Experimentally, CsCdBr3 (P63/mmc) has an optical gap of 4.1 eV (experimental value quoted from earlier work). At the HSE06@PBE level, cubic perovskite CsCdBr3 (Pm-3m) shows a calculated band-gap energy of 1.7 eV.